First-principles data

Q: What does HSE06 give for Na$_{2}$ZnCl$_{4}$ (No. 65)?
A: The theoretical smallest direct gap is 5.724 eV.

Task: estimate the HISS+SOC result for NaBiHf$_{2}$O$_{6}$ (No. 44) (+1% uniaxial strain along [001]).
Answer: theoretical smallest direct gap 4.825 eV, energy relative to the unstrained cell 0.662 meV/atom and uniaxial stress, positive in tension 1.693 GPa

Task: estimate the LMBJ result for MgCu$_{2}$HfTe$_{4}$ (No. 121) (-1% biaxial strain in the (001) plane).
Answer: theoretical smallest direct gap 1.208 eV

Task: estimate the PBEsol result for Ge$_{3}$SiO$_{8}$ (No. 12).
Answer: theoretical smallest direct gap 2.238 eV

Task: estimate the r2SCAN-L result for K$_{2}$ScInI$_{4}$Br$_{2}$ (No. 2).
Answer: theoretical smallest direct gap 2.093 eV

Q: What does HLE17 give for Sc$_{2}$S$_{2}$O$_{6}$ClF (No. 6) (on the lattice of Sc2Se2O6ClF)?
A: The theoretical smallest direct gap is 3.717 eV.

Experimentally, Ga2SeTe2 (defect zincblende, vacancies without long-range order, F-43m) has a band gap of 1.27 eV (optical transmission and reflectance).
Task: estimate the HSE06 result for Ga$_{2}$SeTe$_{2}$ (No. 44).
Answer: theoretical smallest direct gap 1.959 eV

When C (Fd-3m) is measured, the smallest direct gap is 7.3 eV (ultraviolet reflectance with Kramers-Kronig analysis).
Q: What does evGW0@r2SCAN give for cubic diamond (C)?
A: The theoretical smallest direct gap is 7.648 eV.

Q: What does optB86b-vdW give for Pb$_{3}$SnS$_{4}$ (No. 38) (-0.8% biaxial strain in the (001) plane)?
A: The theoretical smallest direct gap is 0.837 eV.

Q: What does DD-RSH-CAM give for TiPtSi (No. 216) (+0.5% biaxial strain in the (001) plane)?
A: The theoretical smallest direct gap is 2.478 eV.

Experimentally, unstrained SiO2 (P42/mnm) has an optical gap of 8.75 eV (single crystal, 290 K, optical absorption threshold).
Task: estimate the evGW0@PBEsol result for low cristobalite (SiO$_{2}$) (+1% biaxial strain in the (001) plane).
Answer: theoretical smallest direct gap 8.975 eV

Q: What does HSE06 give for Sc$_{3}$GaAlN$_{5}$ (No. 160) (+3% uniaxial strain along [0001], other dimensions held)?
A: The theoretical smallest direct gap is 3.461 eV.

Experimentally, unstrained SnS2 (P-3m1) has a smallest direct gap of 2.88 eV (optical measurement).
Q: What does HSE06+D3(BJ) give for SnS$_{2}$ (No. 166) (-1.6% biaxial strain in the (0001) plane)?
A: The theoretical smallest direct gap is 2.556 eV, the energy relative to the unstrained cell is 6.278 meV/atom and the mean in-plane stress, positive in tension is -2.962 GPa.

Q: What does CAM-B3LYP give for NaSr$_{2}$NSe (No. 123)?
A: The theoretical smallest direct gap is 3.680 eV and the median energy of the optical transitions is 8.913 eV.

Task: estimate the HSE06 result for Lu$_{2}$CN$_{2}$O$_{2}$ (No. 164).
Answer: theoretical smallest direct gap 5.213 eV

Task: estimate the r2SCAN+D3(BJ) result for Cs$_{2}$La$_{2}$SSe$_{3}$ (No. 156).
Answer: theoretical smallest direct gap 2.835 eV